Calculated properties

When an ultrathin sheet of ZrSSe (strained +1% along both in-plane axes) is calculated with GFN1-xTB (tight binding), the calculated min. direct gap is 0.795 eV. When tetragonal Ba$_3$ZrTi$_2$O$_9$ in P4/mmm, no. 123 (+3% [100]/[001] shear strain) is calculated with r²SCAN, the calculated min. direct gap is 2.252 eV. We ran GGA-PBE on α-lithium aluminium oxide and found that its calculated min. direct gap is 6.303 eV. In the lab, In0.5Ga0.5N (alloy, wurtzite, P63mc) shows a band gap of 1.75 eV (film, 295 K, optical absorption). We ran r²SCAN on tetragonal ordered In$_{0.5}$Ga$_{0.5}$N in P$\bar{4}$m2, no. 115 and found that its calculated min. direct gap is 0.641 eV. We ran r²SCAN on GeSiO4 in Ima2 and found that its calculated min. direct gap is 4.905 eV. We ran mBJ on tetragonal Pb$_2$HfTiO$_6$ in P4/mmm, no. 123 (under 9 GPa pressure) and found that its calculated min. direct gap is 2.264 eV. When orthorhombic Mg$_3$B$_2$O$_6$ in Pnnm, no. 58 (biaxially strained by -4.5% in the (010) plane) is calculated with PBE0@PBE, the calculated min. direct gap is 8.446 eV. We ran HSE06@PBE on tetragonal ordered Al$_{0.5}$Ga$_{0.5}$Sb in P$\bar{4}$m2, no. 115 and found that its calculated min. direct gap is 0.924 eV. When rhombohedral NaLiBi$_2$O$_6$ in R3, no. 146 is calculated with rSCAN, the calculated min. direct gap is 0.970 eV. When tetragonal Zr$_3$GeO$_8$ in I$\bar{4}$2m, no. 121 (+2.4% biaxial strain in (001), no Poisson relaxation) is calculated with GGA-PBEsol, the calculated min. direct gap is 3.900 eV. We ran GW (G₀W₀@PBE) on monoclinic Al$_2$Ga$_2$P$_3$As in Pm, no. 6 (under 2 GPa pressure) and found that its calculated min. direct gap is 2.144 eV. When Ga5BN6 in R3 is calculated with HSE, the calculated min. direct gap is 3.694 eV. When GaP0.25As0.75 (alloy, F-43m) is measured, the band gap is 1.72 eV (film, photoluminescence). When tetragonal ordered GaP$_{0.25}$As$_{0.75}$ in I$\bar{4}$2m, no. 121 is calculated with PW91, the calculated min. direct gap is 0.441 eV. When hexagonal YAlO3 in P63/mmc (at 4 GPa) is calculated with LDA, the calculated min. direct gap is 4.077 eV. When Hf3ZrO8 in Pmm2 (+2.25% biaxial strain in the (100) plane, other dimensions held) is calculated with GGA-PBEsol, the calculated min. direct gap is 4.392 eV. Experimentally, CdS (F-43m) has a band gap of 2.41 eV (cubic). We ran HSE06@PBE on zinc-blende cadmium monosulfide in F$\bar{4}$3m, no. 216 and found that its calculated min. direct gap is 2.024 eV. When InAl2N3 in Cmc21 (-1% biaxial strain in the (001) plane) is calculated with GLLB-SC, the calculated min. direct gap is 3.940 eV. We ran HSE06@PBE on Dion–Jacobson rubidium lanthanum tantalate and found that its calculated min. direct gap is 4.371 eV. When KF (Fm-3m) is measured, the band gap is 10.9 eV. When carobbiite (potassium fluoride) is calculated with HSE, the calculated min. direct gap is 8.272 eV. When an ultrathin sheet of ordered Hf$_{0.5}$Zr$_{0.5}$Se$_2$ is calculated with HSE06@PBE, the calculated min. direct gap is 1.234 eV. In the lab, unstrained BaZrO3 (cubic perovskite, Pm-3m) shows a smallest direct gap of 4.86 eV (UV-visible transmittance). When cubic perovskite barium zirconium oxide (keeping the SrZrO$_3$ lattice) is calculated with TASK, the calculated min. direct gap is 4.663 eV. We ran PBE0 on tetragonal Cu2ZnTiS4 (copper zinc titanium sulfide) in I-42m and found that its calculated min. direct gap is 2.618 eV. When ZrO2 (monoclinic, P21/c) is measured, the smallest direct gap is 5.3 eV (electron energy loss spectroscopy). When rutile-type zirconium(IV) oxide in P4$_2$/mnm, no. 136 is calculated with r²SCAN, the calculated min. direct gap is 4.108 eV. When CsHgAs3O6 in R3 is calculated with HSE06@PBE, the calculated min. direct gap is 3.069 eV. We ran GW (G₀W₀@LDA) on hexagonal ordered SrBr$_{1.5}$I$_{0.5}$ in P$\bar{6}$m2, no. 187 (biaxially strained by +2.25% in the (10$\bar{1}$0) plane) and found that its calculated min. direct gap is 5.071 eV. We ran HSE on tetragonal ordered Si$_{0.5}$Ge$_{0.25}$Sn$_{0.25}$ in P$\bar{4}$m2, no. 115 (biaxially strained by +1.5% in the (001) plane) and found that its calculated min. direct gap is 0.624 eV. When trigonal ordered Sc$_{0.5}$Al$_{0.5}$N in P3m1, no. 156 (biaxially strained by +1.5% in the (0001) plane) is calculated with HSE, the calculated min. direct gap is 4.301 eV. In experiments on unstrained Mg2SiO4 (forsterite, Pnma), the band gap is 8.7 eV (300 K, normal-incidence specular reflectance). When trigonal dimagnesium silicate (Mg$_2$SiO$_4$) in P$\bar{3}$m1, no. 164 (uniaxial strain ε = +1% along [0001]) is calculated with PBE+D3(BJ), the calculated min. direct gap is 4.689 eV. We ran PBE+D3(BJ) on hexagonal AlB$_3$P$_4$ in P$\bar{6}$m2, no. 187 and found that its calculated min. direct gap is 0.573 eV. When In2YAlN4 in Cm is calculated with PBE0, the calculated min. direct gap is 2.494 eV. In the lab, SiO2 (P42/mnm) shows an optical gap of 8.75 eV (single crystal, 290 K, optical absorption threshold). When stishovite (silicon(IV) oxide) is calculated with r²SCAN, the calculated min. direct gap is 5.792 eV. In experiments on GaN (P63mc), the band gap is 3.4 eV (hexagonal). When α-gallium mononitride is calculated with GW (G₀W₀@PBE), the calculated min. direct gap is 2.827 eV.